Calculated properties

| compound | symmetry | theory | formation enthalpy [eV per atom] | experiment |
|---|---|---|---|---|
| LiGdCl4 | I41/a, tetragonal | PBE | -2.15 | - |
| Nb2I6Cl | P-1, triclinic | r2SCAN+D4 | -0.72 | - |
| wurtzite aluminium phosphide | P63mc, hexagonal | r2SCAN+rVV10 | -0.72 | AlP (F-43m): formation enthalpy = -166.5 kJ/mol (single crystal, 298 K) |
| CsBi2F7 | P-3m1, trigonal | r2SCAN+rVV10 | -2.69 | - |
| YMn3B2 | P6/mmm, hexagonal | r2SCAN | -0.32 | - |
| Li7AlO2(PO4)2 | P21, monoclinic | r2SCAN | -2.58 | - |
| LiScTiO4 | Pmc21, orthorhombic | r2SCAN | -3.29 | - |
| YAgTe2 | Fd-3m, cubic | r2SCAN | -1.03 | - |
| K3Ni2O4 | Cmcm, orthorhombic | r2SCAN+rVV10 | -1.43 | - |
| thallous oxide | P-4m2, tetragonal | rev-vdW-DF2 | -0.56 | Tl2O (R-3m): formation enthalpy = -167 kJ/mol (298 K, Kubaschewski thermochemical tables) |
| CsRbS | P4/nmm, tetragonal | r2SCAN | -1.20 | - |
| Ti3AlO | Pm-3m, cubic | r2SCAN | -1.30 | - |